Computed values

r2SCAN+rVV10 gives C2H12B2N2 in P21/c a m_e* at 16° from the ab-plane normal of 1.1 m₀, a m_e* (16° from [100]) of 1.7 m₀ and an effective electron mass in the b direction of 2.8 m₀.
r²SCAN gives CrFe5Co6 in Immm a d_NN(Fe–Co) of 2.45 Å and a d_NN(Cr–Co) of 2.48 Å.
r²SCAN gives K5Nb(CN)8 in I-4 a heat of formation of -0.3 eV/atom.
r²SCAN predicts that Ag5SnSe5 in C2/m has a heat of formation of -0.2 eV/atom.
r²SCAN predicts that Ba2NdBiO6 in C2/m has a Pugh's ratio B/G of 2.40, a longitudinal acoustic velocity of 5.10 km/s, a speed of sound (transverse waves) of 2.64 km/s, an average sound velocity of 2.95 km/s, a Θ_D of 344 K and a glass limit of κ_lat of 0.88 W/m-K.
r2SCAN+U+rVV10 predicts that HgMoCl6 in P-1 has a d_NN(Mo–Cl) of 2.35 Å and a d_NN(Hg–Cl) of 2.45 Å.
r²SCAN predicts that Ni4Rh5 in I4/mmm has a plasma frequency of 5.36 eV, a square root of the mean-square Fermi velocity of 3.82 ×10⁵ m/s, a figure of merit ρ_0λ of 7.76 ×10⁻¹⁶ Ω m², a minimum unscreened plasma frequency of 5.15 eV, an ω_p,max of 5.75 eV and a ρλ along the most favorable axis of 6.74 ×10⁻¹⁶ Ω m².
r2SCAN+rVV10 gives MnSbTe in P21/c a d_NN(Mn–Sb) of 2.79 Å and a d_NN(Mn–Te) of 2.81 Å.
r²SCAN gives Mg4PtAu in R-3m a R(450 nm) of 77 %, a R(550 nm) of 73 %, a R(633 nm) of 77 % and a R(650 nm) of 77 %.
r²SCAN predicts that Sr2Pd3PtZn4 in P-4m2 has a mean net atomic charge of Sr from Bader analysis of 1.43 e, a mean net atomic charge of Pd from Bader analysis of -0.84 e, a mean net atomic charge of Pt from Bader analysis of -1.03 e and a mean net atomic charge of Zn from Bader analysis of 0.18 e.
r²SCAN predicts that V3PdN in Cmcm has a net magnetization of 0.0 Bohr magnetons per atom.
r²SCAN predicts that ZrCu3Ga in P21/m has an imaginary part of the interband dielectric function at 3 eV of 15 and an imaginary part of the interband dielectric function at 5 eV of 9.8.
r²SCAN predicts that CrFeP in Pnma has a density-of-states mass of conduction electrons of 14 m₀, a conduction band effective density of states N_c at room temperature of 1.3e+21 cm⁻³, an E(next same-spin CB) − E(lowest CB) of 0.00 eV, a hole effective mass of 2.6 m₀, a density-of-states mass m_d* for holes of 3.9 m₀ and a hole effective density of states (Nv) at room temperature of 1.9e+20 cm⁻³.
r²SCAN predicts that CoNiRh14 in Amm2 has a PDOS(E_F) of cobalt 3d orbitals per eV per atom of Co of 1.24, a PDOS(E_F) of nickel 3d orbitals per eV per atom of Ni of 0.87 and a PDOS(E_F) of rhodium 4d orbitals per eV per atom of Rh of 1.19.
HSE gives KAgFe2Br8 in P-3 a max abs(m) in Fe atomic spheres of 3.91 μ_B and a max abs(m) in Br atomic spheres of 0.14 μ_B.
r2SCAN+rVV10 gives the 119Sn nuclear gamma resonance (NGR) spectrum of Sn3As2Te6 in P-3 a mean isomer shift δ with respect to CaSnO3 or SnO2 of 3.61 mm/s.
HSE gives C15H14O2 in P-1 a calculated direct gap E_g^dir of 3.26 eV and a calculated band gap including spin-orbit coupling of 3.27 eV.
r2SCAN+U predicts that RbCoAsF6 in P1 has an As 4p PDOS per atom integrated over occupied states of 1.3, a centroid of the occupied As 4p PDOS (E_VBM = 0) of -5.46 eV, a F 2p PDOS per atom integrated over occupied states of 5.6 and a centroid of the occupied F 2p PDOS (E_VBM = 0) of -4.08 eV.
r²SCAN gives DyWC2 in Pnma an interband ε_2 averaged over 800–2500 nm of 26.
r2SCAN+rVV10 predicts that Na2Pa2USe6 in C2/m has a net magnetization of 0.0 Bohr magnetons per atom.
r2SCAN+rVV10 predicts that Rb3BaMg2Cl9 in P-3m1 has an energy above the ground-state hull of 67 meV/atom, a cohesive energy of 3.73 eV/atom and a volumetric mass density of 2.85 g/cm^3.
r²SCAN predicts that LaY7O12 in I212121 has a band gap E_g neglecting spin-orbit coupling (r2SCAN) of 4.31 eV.
r2SCAN+rVV10 gives TlInGe2Br8 in P-1 a d_NN(Ge–Br) of 2.44 Å, a d_NN(In–Br) of 2.59 Å and a d_NN(Tl–Br) of 3.27 Å.
r2SCAN+rVV10 gives CuInSe2 in I-42m an in-plane electron effective mass m*_ab of 0.26 m₀ and an electron effective mass along [001] of 0.29 m₀. When CuInSe2 (I-42d) is measured, the electron mass is 0.09 m_e (approximate). When CuInSe2 (chalcopyrite, I-42d) is measured, the electron mass is 0.09 m_e.
r²SCAN gives TiGaAl in I41/amd a mean net atomic charge of Ti from Bader analysis of 0.98 e, a mean net atomic charge of Ga from Bader analysis of -0.96 e and a mean net atomic charge of Al from Bader analysis of -0.03 e.
r²SCAN predicts that ZrTaC in C2/m (remark: elastically unstable) has an elastic modulus c44 of 58.6 GPa, an elastic modulus c55 of 116 GPa, an elastic modulus c66 of 81.8 GPa, an elastic modulus c15 of 23.8 GPa, an elastic modulus c25 of -11.6 GPa and an elastic modulus c35 of -42.7 GPa.
r2SCAN+U+rVV10 predicts that CdFeCl4 in I-4 has a net magnetization of 0.0 Bohr magnetons per atom.
r²SCAN gives Sc2ZrAl in I4/mmm a NN Sc–Sc separation of 3.03 Å and a d_NN(Zr–Al) of 3.03 Å.
r²SCAN gives Sc2Pt3Cu4 in C2/m a lightness in the CIE L*a*b* color space of 74, an a* value of 0.00, a yellowness (b*) of -5 and a C*_ab of 5.
r2SCAN+rVV10 predicts that (CH3NH3)2KRuBr6 in P-3m1 has a μ_Ru of 0.79 μ_B.
r²SCAN predicts that W4Mo3Cr in P4/mmm has an imaginary part of the interband dielectric function at 0.5 eV of 107, an imaginary part of the interband dielectric function at 0.75 eV of 80, an imaginary part of the interband dielectric function at 1 eV of 44, an imaginary part of the interband dielectric function at 1.25 eV of 33, an imaginary part of the interband dielectric function at 1.5 eV of 29 and an imaginary part of the interband dielectric function at 2 eV of 23.
r²SCAN predicts that ScW3B4 in Pmm2 has a free-carrier plasma energy without interband screening of 3.59 eV, a smallest principal value of unscreened ħω_p of 2.91 eV, a ħω of the lowest plasmon of 23.83 eV, a fraction of incident sunlight absorbed by an opaque specimen of 44 %, a daylight transmittance of a 10 nm film of 19 % and a width of the hyperbolic region of 0.00 eV.